Calculated properties

211 MAX phase Nb$_{2}$AlC
functional: anisotropic Eliashberg theory in r2SCAN
r2SCAN superconducting critical temperature from the anisotropic Eliashberg equations: 0.2 K
observed: superconducting temperature = 0.44 K (roughly)